DFT results

Formula; Symmetry; Method; Result; observed
tetragonal Li2NdCuOSeS; P4/nmm; r2SCAN+rVV10; "mass density 5.03 g/cm³; ΔE vs. competing phases 38 meV atom⁻¹"; -
trigonal InMoO4; P-3m1; r2SCAN meta-GGA; mean atomic volume 18 Å³ per atom; -
trigonal Ni2Al2Si(0001) surface; P-3m1; RPBE; ΔE_ads(CO) at the RPBE level -0.76 eV; -
rhombohedral Ba2N (dibarium nitride); R-3m; optB86b-vdW; theoretical bandgap energy 0.0 eV; band gap 0 eV (metallic, no gap)